Calculated properties

When Y3BiRu4O14 (#166) is calculated with DFT (r2SCAN) (remark: One compound that might be among its lowest competing phases, Bi15Ru16O55 (from the Materials Project, space group Cm, with 172 atoms in its primitive cell), went uncalculated, so the energy above the hull may be too low), the energy above hull is 4 meV/atom.
When CaBiNiO5 (#14) is calculated with r2SCAN+U, the mean electron mass is 3.30 m_e.
We ran DFT (r2SCAN) on Mg2Rh5SiP2 (#127) and found that its volume is 14.1 Å³/atom.
When FrMgSbTe3 (P21/m) is calculated with r2SCAN+rVV10, the energy of formation is -0.76 eV/atom.
When C12H20N4O12P4 (#2) is calculated with r2SCAN+rVV10, the volume is 9.5 Å³/atom.
We ran DFT (r2SCAN) on HfPd4Al5 (#123) and found that its states at Fermi level with spin-orbit coupling is 0.35 per eV per atom.
We ran DFT (r2SCAN) on Ho2CF2 (#164) (remark: 4f levels left out) and found that its computed least direct gap is 1.58 eV.
We ran DFT (r2SCAN) on Y3Ni2Si4 (#12) and found that its elastic constant (C46) is 0.9 GPa.
We ran DFT (r2SCAN) on Rb5NpO6 (#12) and found that its field gradient Vzz (Np) is -5.97 ×10²¹ V/m² and its field gradient's asymmetry (Np) is 0.29.
When Cs3IrH6 (#225) is calculated with DFT (r2SCAN), the mean electron mass is 0.60 m_e.
We ran DFT (r2SCAN) on YPt4Ga (Cmcm) and found that its unscreened plasma energy of free electrons is 3.63 eV, its least unscreened plasma energy over polarisations is 2.21 eV, its lowest plasmon is 13.05 eV, its plasmonic quality −ε1/ε2 at 633 nm is 0.11, its sunlight absorbed by an opaque piece is 38 % and its daylight through a 10 nm film is 18 %.
We ran DFT (r2SCAN) on La2RuCu (#225) and found that its colour CIELAB (L*) is 80, its colour CIELAB (a*) is -1, its colour CIELAB (b*) is 6 and its colour CIELAB (C*) is 6.
When Ca3Ag9Al2 (#71) is calculated with DFT (r2SCAN), the reflectance (450 nm) is 74 %, the reflectance (550 nm) is 78 %, the reflectance (633 nm) is 78 % and the reflectance (650 nm) is 78 %.
We ran DFT (r2SCAN) on ZrRh2Pt (P4/mmm) and found that its energy of formation is -0.91 eV/atom.
When Ca2PtAu3Sn4 (#115) is calculated with DFT (r2SCAN), the density is 9.34 g/cm³.
When Zr2NiC (#63) is calculated with DFT (r2SCAN), the states at the Fermi level is 0.44 per eV per atom.